Computed values

We ran OFR2 on VMo2 in I4/mmm and found that its average volume per atom is 14.6 Å3/atom.
We ran PET-OMat-S (machine-learned potential) on Ga2AlN2P in P3m1 and found that its average volume per atom is 14.1 Å3/atom.
We ran rMS-RPBEl on L10 VRh (9 GPa) and found that its average volume per atom is 13.0 Å3/atom. When VRh (P4/mmm) at ambient pressure is measured, the volume is 13.58 Å³/atom (diffraction).
We ran HSE on PdCoNi2Ge2 in P-6m2 and found that its average volume per atom is 12.3 Å3/atom.
When Hf2O in P42/mnm is calculated with r²SCAN (remark: doubtful), the average volume per atom is 15.4 Å3/atom.
We ran r2SCAN+D3(BJ) on C20H16Br2 in P-1 and found that its average volume per atom is 10.3 Å3/atom. When it is measured, the volume is 10.60 Å³/atom (133 K, diffraction).
We ran PET-MAD-S 1.6 (machine-learned potential) on Sn2BiSbTe5 in P1 and found that its average volume per atom is 34.7 Å3/atom.
We ran PET-OMAD-S (machine-learned potential) on B4N3Sb in Amm2 and found that its average volume per atom is 11.0 Å3/atom.
When Sr2PdAuIn4 in Amm2 is calculated with HSE, the average volume per atom is 25.4 Å3/atom.
When hexagonal zinc metatitanate (-1% [0001] uniaxial strain) is calculated with HSE, the average volume per atom is 10.3 Å3/atom.
We ran r²SCAN on Ba3Sc2Cu2O5S2 in I4/mmm ((110) biaxial strain, ε = -1%) and found that its average volume per atom is 16.5 Å3/atom.
When LaY2RhPd2Sn3 in Amm2 is calculated with mBEEF, the average volume per atom is 22.0 Å3/atom.
When Sc6Ru3Zn3BC2 in C2/m is calculated with r²SCAN, the average volume per atom is 16.3 Å3/atom.
When ZrPdSi in Pnma (at 4 GPa) is calculated with HSE, the average volume per atom is 15.9 Å3/atom.
We ran GGA-PBEsol on PtPd2Cu9 in P4/mmm (-2% uniaxial strain along [100]) and found that its average volume per atom is 12.2 Å3/atom.
When Ti3Sn in Cmcm (at 12 GPa) is calculated with OFR2, the average volume per atom is 16.2 Å3/atom.
When Hf4Ta4TeSe3 in I4mm is calculated with HSE06+D3(BJ), the average volume per atom is 19.3 Å3/atom.
We ran r²SCAN on Ba2ScTaO6 in P4/mmm and found that its average volume per atom is 14.1 Å3/atom.
We ran GGA-PBEsol on Ni6FeIr in P-3m1 and found that its average volume per atom is 11.0 Å3/atom.
We ran PET-MAD-S 1.6 (machine-learned potential) on Cu3In in Fm-3m and found that its average volume per atom is 13.9 Å3/atom.
We ran GGA-PBEsol on Au3Cu in Pmmn ((001) biaxial strain, ε = +1.6%) and found that its average volume per atom is 15.9 Å3/atom. As measured, unstrained Au3Cu (Pm-3m) has a volume of 15.76 Å³/atom (diffraction).
We ran SevenNet-l3i5 (machine-learned potential) on TiTa3 in Fm-3m and found that its average volume per atom is 17.9 Å3/atom.
We ran mBEEF on CuTeBiSe in R3m and found that its average volume per atom is 31.1 Å3/atom.
When Cd2CrAlO5 in Ima2 is calculated with PBE+U, the average volume per atom is 12.0 Å3/atom.
We ran GGA-PBEsol on CaLaY2Te4 in Cmmm and found that its average volume per atom is 29.7 Å3/atom.
We ran r²SCAN on Ge3Si2C in P3m1 (+2% biaxial strain in the (10-10) plane) and found that its average volume per atom is 18.7 Å3/atom.
We ran MACE-MPA-0 (machine-learned potential) on Zr6AlSnC2 in Fm-3m and found that its average volume per atom is 18.7 Å3/atom.
We ran GGA-PBEsol on W4Ni in I4/m and found that its average volume per atom is 14.8 Å3/atom.
We ran PET-OMat-S (machine-learned potential) on Hf2FeMg in P4/mmm and found that its average volume per atom is 19.3 Å3/atom.
When Gd2CN2O2 in P-3m1 (-0.8% biaxial strain in the (0001) plane) is calculated with r²SCAN, the average volume per atom is 14.4 Å3/atom.
When Ni2Au2In3Sn in Pmm2 is calculated with GGA-PBEsol, the average volume per atom is 18.2 Å3/atom.
When Ca2Sn4Se3S3 in P2/m is calculated with SevenNet-l3i5 (machine-learned potential), the average volume per atom is 26.3 Å3/atom.